First-principles data

rigid-ion Morse (force field) predicts that O3ZnZr in #148 has a c44 of 34.63 GPa, an isotropic Poisson ratio (VRH) of 0.354, a speed of sound (longitudinal, polycrystalline) of 6.050 km s⁻¹, a shear sound speed (polycrystalline) of 2.878 km s⁻¹ and a Debye characteristic temperature from elastic data of 424.3 K.
PET-OMat-S (machine-learned potential) predicts that Ag2CSc2 in #166 has a c44 of 32.65 GPa, an isotropic Poisson ratio (VRH) of 0.314, a speed of sound (longitudinal, polycrystalline) of 4.596 km s⁻¹, a shear sound speed (polycrystalline) of 2.394 km s⁻¹ and a Debye characteristic temperature from elastic data of 306.2 K.
MACE-MPA-0 (machine-learned potential) gives SrInSiH in P3m1 a c44 of 35.75 GPa, an isotropic Poisson ratio (VRH) of 0.258, a speed of sound (longitudinal, polycrystalline) of 4.500 km s⁻¹, a shear sound speed (polycrystalline) of 2.571 km s⁻¹ and a Debye characteristic temperature from elastic data of 308.3 K.
PET-OMat-S (machine-learned potential) gives BiGaTe2 in #166 a c44 of 30.64 GPa, an isotropic Poisson ratio (VRH) of 0.212, a speed of sound (longitudinal, polycrystalline) of 2.760 km s⁻¹, a shear sound speed (polycrystalline) of 1.669 km s⁻¹ and a Debye characteristic temperature from elastic data of 173.5 K.
DFT (PBEsol) gives BiNa3Se4 in #121 a c44 of 3.84 GPa.
SevenNet-0 (machine-learned potential) predicts that BCu2Pt4Sc2 in #139 (remark: doubtful: the cell is unstable against strain in DFT) has a c44 of 10.72 GPa, an isotropic Poisson ratio (VRH) of 0.437, a speed of sound (longitudinal, polycrystalline) of 3.965 km s⁻¹, a shear sound speed (polycrystalline) of 1.329 km s⁻¹ and a Debye characteristic temperature from elastic data of 183.7 K.
AM05 gives RbBrF2 in P63/mmc a c44 of -0.16 GPa.
SevenNet-0 (machine-learned potential) predicts that AgO4VZn in #82 has a c44 of 15.80 GPa, an isotropic Poisson ratio (VRH) of 0.391, a speed of sound (longitudinal, polycrystalline) of 4.120 km s⁻¹, a shear sound speed (polycrystalline) of 1.743 km s⁻¹ and a Debye characteristic temperature from elastic data of 232.5 K.
DFT (PBEsol) predicts that chalcopyrite AgGaTe2 has a c44 of 24.34 GPa, a highest Gamma-point phonon wavenumber of the calculated cell of 200.6 1/cm, an isotropic Poisson ratio (VRH) of 0.336, a speed of sound (longitudinal, polycrystalline) of 3.490 km s⁻¹, a shear sound speed (polycrystalline) of 1.736 km s⁻¹ and a Debye characteristic temperature from elastic data of 187.0 K. In experiments on it, the longitudinal speed of sound is 2.99 km/s and the Debye temperature is 212 K (chalcopyrite).
PET-OMat-S (machine-learned potential) predicts that CGaRe2 in #194 has a c44 of 31.32 GPa, an isotropic Poisson ratio (VRH) of 0.437, a speed of sound (longitudinal, polycrystalline) of 4.296 km s⁻¹, a shear sound speed (polycrystalline) of 1.441 km s⁻¹ and a Debye characteristic temperature from elastic data of 208.9 K.
Stillinger-Weber (force field) gives Zn3S2Te in P3m1 a c44 of 27.15 GPa, an isotropic Poisson ratio (VRH) of 0.344, a speed of sound (longitudinal, polycrystalline) of 5.745 km s⁻¹, a shear sound speed (polycrystalline) of 2.805 km s⁻¹ and a Debye characteristic temperature from elastic data of 330.4 K.
r2SCAN meta-GGA predicts that CuIrSc2 in #225 has a c44 of 62.95 GPa, an isotropic Poisson ratio (VRH) of 0.337, a speed of sound (longitudinal, polycrystalline) of 4.858 km s⁻¹, a shear sound speed (polycrystalline) of 2.407 km s⁻¹ and a Debye characteristic temperature from elastic data of 314.1 K.